How well do first-principles methods describe rock-salt ScSe?

Volume
- lab: 20.09 Å³/atom (diffraction)
- calculated, r2SCAN-L: 20.35 Å³/atom
- calculated, r2SCAN+D3(BJ): 19.97 Å³/atom
- calculated, SevenNet-0 (machine-learned potential): 20.55 Å³/atom
- calculated, PET-OMAD-S (machine-learned potential): 19.64 Å³/atom
- calculated, vdW-DF-C09: 19.97 Å³/atom
- calculated, r2SCAN meta-GGA: 20.35 Å³/atom
- calculated, DFT-LDA: 19.07 Å³/atom
- calculated, PBE+SOC: 20.81 Å³/atom
- calculated, LAK: 21.11 Å³/atom
- calculated, DFT (PBE): 20.58 Å³/atom
- calculated, MACE-MPA-0 (machine-learned potential): 20.34 Å³/atom
- calculated, DFT (PBEsol): 19.63 Å³/atom
- calculated, HSE06 hybrid DFT: 20.08 Å³/atom
- calculated, WC: 19.69 Å³/atom

Lattice constant a
- lab: 5.398 Å (NaCl type, 298 K)
- lab: 5.437 Å (diffraction)
- calculated, PBE+D3(BJ): 5.404 Å
- calculated, DFT (PBE): 5.482 Å
- calculated, r2SCAN meta-GGA: 5.461 Å
- calculated, DFT (PBEsol): 5.395 Å